cubic PZO (Pm-3m) by r2SCAN -> average volume per atom 14 Å³ per atom [measured: PbZrO3 (Pbam): volume = 14.25 Å³/atom (300 K, diffraction)]
ZrN (P63/mmc) by optB88-vdW -> electronic density of states near the Fermi level (within about 0.2 eV) 0.265 states/eV per atom
V2Te3 (R-3), -1% biaxial strain in the (0001) plane by PET-OMat-S (machine-learned potential) -> total energy per atom referenced to zero strain 1.121 meV atom⁻¹, direction-averaged in-plane stress σip (positive for tension) -0.689 GPa
Ba2HfO4 (I4/mmm) by CHGNet 0.3.0 (machine-learned potential) -> average volume per atom 17 Å³ per atom
Sn4As3 (R-3m) by PBEsol -> unit-cell edge length a 4.084 angstrom, cell parameter along the c axis 35.85 angstrom, crystal density 6.729 g/cm3, mean NN distance 2.802 angstrom, shortest Sn–neighbor distance in the first coordination shell 2.763 angstrom, maximum distance from Sn to its first-shell neighbors 2.988 angstrom [measured: a = 4.087, c = 36.045 Å (X-ray diffraction)]
HfZr3Cu2 (P2/m) by PBE -> E_form -0.1 eV/atom
sodium chromite (NaCrO2) (C2/m) by PBE -> unit-cell edge length a 5.130 angstrom, unit cell dimension b 3.016 angstrom, cell parameter along the c axis 5.650 angstrom, crystal density 4.274 g/cm3, mean NN distance 2.110 angstrom, lattice parameter β (conventional cell) 108.0 deg
LaVAs2Cl2 (Pm) by PBE+D3(BJ) -> E_form -0.9 eV/atom
ReMo3S4Se4 (Pm) by PBE+D3(BJ) -> average distance from the Re site to its 6 nearest neighbors 2.448 angstrom
ordered W0.5Mo0.5O3 (P4mm), at 6 GPa by PBE -> average volume per atom 14 Å³ per atom
TaW3Mo2N6 (P3m1), -1.6% biaxial strain in the (0001) plane by r2SCAN -> electronic density of states near the Fermi level (within about 0.4 eV) 0.471 states/eV per atom, total energy per atom referenced to zero strain 11.91 meV atom⁻¹, direction-averaged in-plane stress σip (positive for tension) -11.74 GPa
Sc5AlN6 (C2/m), +2% biaxial strain in the (001) plane by SCAN -> calculated minimum vertical band gap 0.770 eV
HfSi2O6 (C222), -2% uniaxial strain along [010] by HSE06@PBE -> calculated minimum vertical band gap 6.867 eV
HgSiNP (P3m1) by MACE-MPA-0 (machine-learned potential) -> average volume per atom 18 Å³ per atom
HfVO4 (P21) by PET-OMat-S (machine-learned potential) (remark: without LO-TO splitting) -> highest optical phonon frequency at Γ 767 cm⁻¹
lithium tellurite (Li2TeO3) (Cc) by MACE-MPA-0 (machine-learned potential) (remark: without LO-TO splitting) -> highest optical phonon frequency at Γ 678 cm⁻¹
tetragonal yttrium oxychloride (P4/nmm), +1.5% biaxial strain in the (001) plane by PBEsol -> εs 20
RuSi2 (Fm-3m) by LDA (remark: without LO-TO splitting) -> highest optical phonon frequency at Γ 272 cm⁻¹
Hf2ZrNbS8 (P-3m1), -2% biaxial strain in the (0001) plane by PBE -> electronic density of states near the Fermi level (within about 0.4 eV) 0.199 states/eV per atom
AuAgCd2 (Pmm2) by MACE-MPA-0 (machine-learned potential) -> E_form -0.1 eV/atom
TaNbO4 (Cmmm) by LDA -> E_form -3.1 eV/atom
Fe4Co5Ni (P4/mmm), +3% uniaxial strain along [100] by r2SCAN -> net magnetization 2.1 μB/atom
WMoO4 (P-6m2) by LDA -> electron effective mass 0.63 m0
Pb3ZrTi2O9 (Cmmm), at 2 GPa by r2SCAN+rVV10 -> average volume per atom 13 Å³ per atom